DFT-LDA run on ordered Ge₁.₅Si₁.₅N₄ in Pm, #6, Ga dopant on a Ge site (site 2 of 3), on 1 of 6 sublattice sites (remark: doubtful) finished: total spin magnetic moment of the cell = 0.000 Bohr magnetons, largest single-site spin moment (m_max) = 0.000 Bohr magnetons
PET-OMat-S (machine-learned potential) run on ordered NaCl₀.₈Br₀.₂(112̄0) surface in R3̄m, #166, 8.0 Å thick film finished: surface formation energy = 0.3 J/m²
DFT-LDA run on Si₂GeO₆ in C222, #21 finished: average volume per atom = 14 Å³ per atom
DFT (PBE) run on ZrGeO₄(010) surface in Cmmm, #65, 6.7 Å thick film finished: CBM depth below vacuum = 5.8 eV
vdW-DF run on WTa₂CN₂(010) surface in Amm2, #38, 5.8 Å thick film finished: E_vac − EF = 4.1 eV
SevenNet-0 (machine-learned potential) run on Nb2AsP in Imm2, (010) surface, 5.1 Å film finished: surface formation energy = 1.9 J/m²
DFT-LDA run on ordered In₀.₅Al₀.₅S₀.₃₇₅Se₀.₆₂₅ in Pm, #6 finished: electron effective mass m* = 0.45 m₀
DFT (PBE) run on Al₉Ir₂ in P2₁/c, #14 finished: lattice parameter along the a axis = 6.395 angstrom, unit-cell parameter b = 6.472 angstrom, c = 8.764 angstrom, density = 5.766 g cm⁻³, average nearest-neighbor distance ⟨dNN⟩ = 2.539 angstrom, interaxial angle β in the conventional cell = 95.00 °; vs measured: a = 6.378 Å (X-ray diffraction, on the paper's own axes)
r2SCAN meta-GGA run on ZrTi₂CN₂(110) surface in I4mm, #107, 6.5 Å thick film (remark: doubtful) finished: DOS near EF (about ±0.2 eV) = 0.285 states/eV per atom
DFT (PBE) run on AuSn2Sb2 in Aea2, (100) surface, 9.9 Å film finished: E_vac − EF = 4.0 eV
DFT-LDA run on BiLiCl₂Br₂ in Cmmm, #65, neutral antisite Br on the Cl sublattice, 24-atom supercell finished: calculated largest gap near EF = 2.102 eV, calculated HOMO-LUMO gap = 2.102 eV
optB86b-vdW run on SnGe5Si2 in P3m1, B substituting for Si (site 2 of 2), 1 in 8 (remark: doubtful: it includes the strain energy of another functional's geometry) finished: energy of substitution = 1.0 eV